- hexagonal Hf₂NbB₄N (#194): PBEsol, fully quasi-harmonic PBEsol orientation-averaged coefficient of linear thermal expansion α at 300 K in the full quasiharmonic approximation 5.5 10⁻⁶/K
- CaTiO3 (P4/mbm): hybrid DFT (HSE06) volume per atom 11.1 Å³ per atom; vs observed: CaTiO3 (Pnma): volume 11.18 Å³/atom (diffraction)
- trigonal SrZn₂N₂ (#164): DFT (r2SCAN) formation energy -0.43 eV per atom
- monoclinic ordered LiSn₀.₅Si₀.₅S₂ (#8): r²SCAN+rVV10 volume per atom 20.5 Å³ per atom